First-principles data

- antifluorite K2O (space group Fm-3m): DFT-PBEsol volume 21.3 Å³/atom; vs experimental value: volume = 22.22 Å³/atom (diffraction)
- Zn2SeTe (space group P-4m2), at 2 GPa: DFT-PBEsol volume 24.3 Å³/atom
- GaBP2 (space group P-4m2, tetragonal): DFT-PBEsol volume 15.5 Å³/atom
- O3-RhNaO2 (space group R-3m, rhombohedral), biaxial ε∥ = +3%, (11-20) plane: DFT-PBEsol volume 11.2 Å³/atom; vs experimental value: unstrained RhNaO2 (R-3m): volume = 10.75 Å³/atom (diffraction)